Calculated properties

L12 Fe3Ga (Pm-3m), +0.75% biaxial strain in the (001) plane | MACE-MPA-0 (machine-learned potential) | atomic volume: 12 Å³/atom [expt.: unstrained Fe3Ga (Pm-3m): volume = 12.67 Å³/atom (diffraction)]
ordered Cd0.625Zn0.375S0.875Se0.125 (R3m, No. 160) | Stillinger-Weber (force field) | atomic volume: 23 Å³/atom
ordered NiGe0.125Si0.875 (Cm, No. 8) | SevenNet-0 (machine-learned potential) | atomic volume: 12 Å³/atom
Ni2SrAs2 (P4/nmm, No. 129) | MACE-MPA-0 (machine-learned potential) | atomic volume: 18 Å³/atom
MoFeSi2 (P21, No. 4), (001)-plane biaxial strain: -1% | DFT (PBEsol) | atomic volume: 12 Å³/atom
InCa3 (Fm-3m, No. 225) | DFT (PBE) | atomic volume: 33 Å³/atom
HfTi3CN3 (R3m, No. 160) | PET-MAD-S 1.6 (machine-learned potential) | atomic volume: 10 Å³/atom
ReMoS2Te2 (P3m1, No. 156), (0001)-plane biaxial strain: -3% | PBE+D3(BJ) | atomic volume: 19 Å³/atom
ordered Si0.5Sn0.5 (P3m1, No. 156) | MACE-MPA-0 (machine-learned potential) | atomic volume: 27 Å³/atom
NbZrSr2O6 (P4/mmm, No. 123), under 2 GPa | SevenNet-0 (machine-learned potential) | atomic volume: 14 Å³/atom
FeTaO2Te2 (P2/m) | PET-OMat-S (machine-learned potential) | atomic volume: 19 Å³/atom
TlMg4Sb (R-3m, No. 166) | DFT (PBEsol) | atomic volume: 26 Å³/atom